Simulation summary

[SevenNet-l3i5 (machine-learned potential)] TiGeSi2N4O2 (space group No. 1): E_form = -1.41 eV/atom
[DFT (PBEsol)] TiSnS4 (space group No. 74): a = 6.853 Å, b-axis length = 7.304 Å, c lattice constant = 10.16 Å, density = 3.851 g/cm³, avg. NN distance rNN = 2.454 Å, minimum interatomic distance = 2.417 Å
[DFT (PBE)] spinel germanium nitride: density = 6.332 g/cm³, avg. NN distance rNN = 1.945 Å, a = 8.314 Å, Ge–neighbour distance averaged over the 4 closest atoms = 1.981 Å [measured: density = 6.57 g/cm³ (γ, spinel), a = 8.213 Å (powder, X-ray diffraction)]
[DFT (PBEsol)] Al2Cu (space group No. 164), (10-10) face, 5.0 Å thick film: density of states within about 0.2 eV of the Fermi energy = 0.457 states/eV per atom